Calculated properties

Ti3B4 [Immm] by GGA-PBEsol -> calculated E_gap 0.00 eV
MgHg2S3 [Imm2], (010) surface, 12.3 Å film by DFT-LDA -> calculated E_gap 1.08 eV
YTi2Ga2 [#139], (100) facet, 8.0 Å slab by HSE -> calculated E_gap 0.00 eV
YbHg2, (11-20) film, t ≈ 10 Å, outermost Hg atoms replaced with Ag by HSE -> calculated E_gap 0.00 eV
CuZn2Al [#59], (100) facet, 4.3 Å slab by DFT-LDA -> calculated E_gap 0.00 eV
V4MoMn5 [#123], (101) facet, 11.2 Å slab by HSE -> calculated E_gap 0.00 eV
Ga4InAsP4 [C2] by PBE0 -> calculated E_gap 2.54 eV
HfNb2VN4 [#156], (11-20) facet, 5.9 Å slab by HSE -> calculated E_gap 0.00 eV
Ca4PdPt3In2 [#1] by r2SCAN+SOC -> calculated E_gap 0.00 eV
Ag2SnSe2Te [#36], (010) facet, 7.5 Å slab by HSE -> calculated E_gap 1.52 eV
BaOsF6 [R-3m], (11-20) surface, 3.8 Å film by r²SCAN -> calculated E_gap 0.72 eV
KNa2Sb, (110) film, ~8 Å thick by HISS+SOC -> calculated E_gap 0.69 eV
RhGe4 [#152] by HISS -> calculated E_gap 0.00 eV [lab value: band gap = 0 eV (hexagonal, a metal, no gap)]
K2PbSn2Se4 [#12], (010) facet, 6.2 Å slab by HISS+SOC -> calculated E_gap 1.53 eV
FeSO4 [#31], (100) facet, 11.9 Å slab by HSE (remark: not the ground state) -> calculated E_gap 4.10 eV
inverse perovskite Ba3GeO [#62], (001) facet, 14.9 Å slab by HISS -> calculated E_gap 0.41 eV [lab value: bulk Ba3GeO (orthorhombic inverse perovskite, Pnma): band gap = 0.58 eV (ceramic, 300 K, diffuse reflectance)]
MoNiCu [#187], (11-20) facet, 4.1 Å slab by DFT-LDA -> calculated E_gap 0.00 eV
Ta3Mo4 [R-3m], (10-11) surface, 11.4 Å film by HSE -> calculated E_gap 0.00 eV
Co3Pd [#139], (100) facet, 3.6 Å slab by r2SCAN+rVV10 -> calculated E_gap 0.00 eV
TaPtS2Se2 [#8] by r²SCAN -> calculated E_gap 0.00 eV
Zr2WVC4 [#160], (11-20) facet, 6.3 Å slab by HSE12s -> calculated E_gap 0.00 eV
Cs2SrZn2Se4 [#12] by HSE -> calculated E_gap 2.78 eV
NbRhCuIn [#216], (110) facet, 6.7 Å slab by HSE -> calculated E_gap 0.00 eV
Cu2AlBS4 [I-4], (100) surface, 7.6 Å film by GGA-PBEsol -> calculated E_gap 0.99 eV
PbSn4S5 [I4], (100) surface, 4.6 Å film by r²SCAN (remark: doubtful: the cells may differ in a second way, such as a distortion that only some of them made, so their differences needn't come from the stated change) -> calculated E_gap 0.73 eV
Ta8Pd [#139], (100) facet, 4.8 Å slab by HSE -> calculated E_gap 0.00 eV
Sc3Zr, (0001) film, t ≈ 8 Å, outermost Sc atoms replaced with Hf by LDA+SOC -> calculated E_gap 0.00 eV
Au2SbTe [#166], (11-20) facet, 4.0 Å slab by GGA-PBEsol -> calculated E_gap 0.00 eV
LiBa2Sr2Bi3O12 [#69] by r²SCAN -> calculated E_gap 0.97 eV
IrCo7Ni2 [#12], (110) facet, 9.8 Å slab by HISS -> calculated E_gap 0.00 eV
MgSc5Pt4 [#123], (110) facet, 9.4 Å slab by HSE -> calculated E_gap 0.00 eV
VPdTe4 [Cm], sheet, 2 layers by HSE06+D3(BJ) -> calculated E_gap 0.00 eV